Computed values

| Compound | Symmetry | Case | Functional | Volume [Å³ per atom] | expt. |
|---|---|---|---|---|---|
| Ag2Al2SeS3 | C2 | - | PBEsol | 21.5 | - |
| Fe2Se3 | R-3c | - | HSE06 | 16.1 | - |
| CsK2I3 | P-3m1 | - | r2SCAN | 49.0 | - |
| WMoSn | I4/mmm | (001) biaxial strain, ε = -1% | HSE12s | 18.2 | - |
| YZr4O9 | P1 | under 2.5 GPa | PET-OMat-S (machine-learned potential) | 12.3 | - |
| MgO | R3m | - | r2SCAN+D4 | 11.8 | MgO (Fm-3m): volume 9.34 Å³/atom (300 K, diffraction) |
| CsSnF2Br | Cm | - | SOGGA | 29.2 | - |
| YSc2In2N5 | Cm | (001) biaxial strain, ε = +1.5% | PBEsol | 12.6 | - |